DFT results

We ran HSE06+D3 on H3Br4O2Cl [P1, no. 1] and found that its computed band gap Eg is 3.45 eV.
Experiment gives TaSbO4 (phase not stated) a band gap of 3.7 eV (powder). We ran r²SCAN on TaSbO4 [Pnna] and found that its computed band gap Eg is 3.43 eV.
When LiCoMnO4 [Imma, no. 74] is calculated with r²SCAN, the E_form is -1.92 eV per atom.
When Fe4O5 [Cmcm, no. 63] is calculated with PBE+U, the computed direct gap Eg^dir is 1.32 eV.
When berdesinskiite (TiV2O5) is calculated with r²SCAN, the computed band gap Eg is 0.06 eV.
When NaTl2MoF6 [Fm-3m, no. 225] is calculated with r²SCAN+U, the computed band gap Eg is 3.02 eV.
We ran HSE on Cs2AgAlF6 [Fm-3m, no. 225] and found that its computed direct gap Eg^dir is 5.70 eV.
We ran a learned potential, on a structure that the potential relaxed and DFT didn't on LiSiB [Pnma, no. 62] and found that its equilibrium volume V0 from ML force field relaxation only (no DFT relaxation) is 10.73 A^3/atom, its MLFF formation energy E_form of the MLFF-optimised structure without DFT re-optimisation is -0.080 eV per atom and its machine-learned force field energy above the hull of competing phases (MLFF-optimised geometry, not optimised by DFT) is 128 meV per atom.
We ran HSE on SbBS3 [P213] and found that its computed band gap Eg is 2.91 eV.
When OsSiSe [Pmn2_1, no. 31] (no spin) is calculated with r²SCAN, the average volume per atom is 16.7 A^3/atom.
When WMo2N2 [I4/mmm, no. 139] is calculated with GGA-PBE, the density ρ is 11.83 g/cc, the E_compound − E_competing phases is 111 meV per atom, the cohesive energy (E_coh) is 6.52 eV per atom and the DOS at EF is 0.62 per eV per atom.
We ran r²SCAN on LiBeSb [P63mc] and found that its density ρ is 4.50 g/cc, its E_compound − E_competing phases is 15 meV per atom and its cohesive energy (E_coh) is 2.97 eV per atom.
We ran r²SCAN on CeCu2Si2 [I4/mmm, no. 139] and found that its net magnetization is 0.00 μB per atom.
We ran HSE on K2ZrF6 [I4/mmm, no. 139] and found that its computed band gap Eg is 8.58 eV.
When GdTe2 [Cmcm] is calculated with r²SCAN, the density ρ is 7.21 g/cc, the E_compound − E_competing phases is 39 meV per atom, the cohesive energy (E_coh) is 4.21 eV per atom and the DOS at EF is 0.28 per eV per atom.
When BaAg2C4 [P4/mmm] is calculated with r²SCAN+rVV10, the G is 16.6 GPa and the Young's modulus (Y) is 44 GPa.
We ran GGA-PBE on YScCu4Si4 [P4/mmm, no. 123] and found that its density ρ is 5.42 g/cc, its E_compound − E_competing phases is 7 meV per atom, its cohesive energy (E_coh) is 4.61 eV per atom and its DOS at EF is 0.23 per eV per atom.
When GdMnAu2 [Fm-3m, no. 225] is calculated with r²SCAN, the net magnetization is 0.69 μB per atom.
When NaNiSn3 [Pm-3m, no. 221] is calculated with r²SCAN, the density ρ is 5.76 g/cc, the E_compound − E_competing phases is 271 meV per atom, the cohesive energy (E_coh) is 3.03 eV per atom and the DOS at EF is 0.59 per eV per atom.
We ran GGA-PBE on Li2AuCl3 [R-3m, no. 166] (compare: mixture) and found that its volume per atom (PBE) is 20.64 A^3/atom and its PBE formation energy is -1.306 eV per atom.
In the lab, LiBiF6 (R-3) shows a volume of 13.55 Å³/atom (diffraction). When LiBiF6 [R-3, no. 148] is calculated with a learned potential, at 300 K with vibrations, on a structure that the potential relaxed and DFT didn't, the volume at 300 K from a machine-learned potential including vibrational effects is 13.54 A^3/atom.
When LiNdO2 [Pmmn] (permittivity: PBEsol) is calculated with an optimally tuned hybrid with PBEsol's permittivity (remark: 4f levels left out), the computed band gap Eg is 4.43 eV.
When Li3Ge2Si4N9 [P1, no. 1] is calculated with r²SCAN, the average volume per atom is 10.1 A^3/atom.
We ran r²SCAN on LiGaVO4 [C2, no. 5] and found that its net magnetization is 0.00 μB per atom.